At the r2SCAN meta-GGA level, As<sub>4</sub>Ba<sub>11</sub>Se<sub>5</sub> (C2) shows a shear modulus of 18 GPa and a Young's modulus of 46 GPa.
At the r²SCAN+rVV10 level, the (012) surface of Bi2MgTe4 (Cmc21) (remark: perhaps lowered by a distortion) shows a surface energy of 0.44 J/m².
According to the Hubbard-I limit (on PBEsol, with multiplets scaled to measurement), Nd3Os4Ge13 (Pm-3n) has a f ion's valence in the Hubbard-I limit of 3 and an energy to bring an electron from the filled bands into the f shell, in the Hubbard-I limit of 2.5 eV.
At the r2SCAN meta-GGA level, Cu<sub>2</sub>Ni<sub>3</sub>Y (11-21) (P6/mmm) (NSP calculation) shows a work function of 4.19 eV.